Simulation summary

With r²SCAN, we obtain for TaVSn2S6TeSe in P3m1 ((0001) plane strained biaxially by +2.4%) a theoretical bandgap energy of 0.00 eV.
With DFT-LDA, we obtain for InAl2NAs2 in I-4m2 a G_VRH of 37.49 GPa, an isotropic Young's modulus in the Voigt–Reuss–Hill (VRH) scheme of 98.40 GPa, a stiffness matrix element C11 of 155.0 GPa, a stiffness matrix element C12 of 69.71 GPa, a stiffness matrix element C13 of 67.46 GPa and a stiffness matrix element C33 of 94.66 GPa.
As measured, HfN (NaCl type, Fm-3m) has a Debye temperature of 291 K (298 K, diffraction, X-ray Debye-Waller factors). Calculations on HfN in P63/mmc with SevenNet-0 (machine-learned potential) yield a Debye temperature from elastic wave velocities of 435.4 K.
Calculations on SrPbSnTiO6 in I-4 (under biaxial strain of +1.5% in the (100) plane, other dimensions fixed) with PET-OMat-S (machine-learned potential) yield a ΔE vs. the undeformed cell of 6.265 meV/atom and an avg. in-plane stress (+ = tension) of 4.731 GPa.
With PET-MAD-S 1.6 (machine-learned potential), we obtain for TaMoN2 in C2/m (-2.4% uniaxial strain along [010]) an atomic volume of 10.3 Å3/atom.
Calculations on C11b molybdenum digermanide (under biaxial strain of +1% in the (001) plane, other dimensions fixed) with CHGNet 0.3.0 (machine-learned potential) (remark: without LO-TO splitting) yield a maximum zone-center phonon frequency (no LO-TO splitting) of 181 1/cm.
Calculations on CuVS2 in P-3m1 with GGA-PBE (remark: not the ground state) yield a mass per unit volume of 4.837 g/cm3, an average nearest-neighbor distance ⟨d_NN⟩ of 2.471 angstrom, an a-axis length of 3.520 angstrom, a lattice parameter c of 5.713 angstrom and a mean Cu-site bond distance (CN = 6) of 2.512 angstrom.
With PBE0, we obtain for AlB3N4 in Imm2 (pressurized to 2 GPa) a theoretical direct band gap of 4.787 eV.
With r²SCAN, we obtain for a two-dimensional crystal of boron antimonide a theoretical direct band gap of 0.452 eV.
Calculations on BaHgAsF in P4/nmm with SevenNet-l3i5+D3(BJ) (machine-learned potential) yield a G_VRH of 19.05 GPa, an isotropic Young's modulus in the Voigt–Reuss–Hill (VRH) scheme of 50.71 GPa, a stiffness matrix element C11 of 96.95 GPa, a stiffness matrix element C12 of 42.77 GPa, a stiffness matrix element C13 of 36.55 GPa and a stiffness matrix element C33 of 51.69 GPa.
Experimentally, GaP (F-43m) has an electron mass of 0.25 m_e (n-type, cyclotron mass, B along [100], pulsed-field cyclotron resonance). Calculations on gallium phosphide (sheared by +3% between the [110] and [001] axes) with GGA-PBEsol (remark: doubtful) yield a CBM effective mass of 0.33 m_0.
With GGA-PBE, we obtain for ScFeTa2O8 in Imm2 (on the lattice of ScAlTa2O8) (remark: doubtful) an orientationally averaged effective hole mass (harmonic average) of 0.993 m_0.
With GW (G0W0@PBE), we obtain for CdZn3S2Se2 in P3m1 a theoretical bandgap energy of 1.50 eV.
In the lab, RbI (Fm-3m) shows a volume of 49.47 Å³/atom (diffraction). Calculations on rock-salt RbI in Fm-3m with GGA-PBEsol yield an atomic volume of 46.9 Å3/atom.
With GGA-PBE, we obtain for HfTi2Nb2N5 in R3m (uniaxial strain ε = +1% along [0001]) (remark: doubtful) a N(E) within ~0.2 eV of E_F of 0.389 states/eV per atom.
With PBE+U, we obtain for Pb2HfTiO6 in P4/mmm an orientationally averaged effective hole mass (harmonic average) of 0.452 m_0.
With SevenNet-l3i5 (machine-learned potential), we obtain for AgCu5I6 in Pm (uniaxial strain ε = +1.5% along [010]) a ΔE vs. the undeformed cell of 0.655 meV/atom and a stress along the uniaxial loading direction (positive for tension) of 0.478 GPa.
With GGA-PBE, we obtain for Pd3Cu3Sn2 in R-3m (using the Ni3Cu3Sn2 cell parameters) an average nearest-neighbor distance ⟨d_NN⟩ of 2.560 angstrom and a mean Pd-site bond distance (CN = 8) of 2.649 angstrom.
Experimentally, InSbSe3 (α, orthorhombic) at ambient pressure has a band gap of 1.1 eV. With HSE, we obtain for InSbSe3 in Cm (pressurized to 0.5 GPa) a theoretical bandgap energy of 1.42 eV.
Calculations on Al4SbAs3 in P-43m (uniaxial strain ε = +1.5% along [001]) with GFN1-xTB (tight binding) yield a ΔE vs. the undeformed cell of 0.719 meV/atom and a stress along the uniaxial loading direction (positive for tension) of 0.697 GPa.
Experimentally, unstrained RuSe2 (Pa-3) has a volume of 17.41 Å³/atom (diffraction). With GGA-PBEsol, we obtain for RuSe2 in Pnnm (-0.8% uniaxial strain along [010]) an atomic volume of 17.9 Å3/atom.
With r²SCAN+D3(BJ), we obtain for Ga2TeSe in P63mc (remark: doubtful) a CBM effective mass of 0.14 m_0.
With HSE, we obtain for BaSrHfTiO6 in Pmm2 a theoretical direct band gap of 4.085 eV.
Measurements on unstrained CdS (P63mc) find a volume of 25.12 Å³/atom (diffraction). Calculations on wurtzite cadmium sulfide in P63mc ((11-20) plane strained biaxially by -2.4%) with Stillinger-Weber (force field) yield an atomic volume of 24.0 Å3/atom.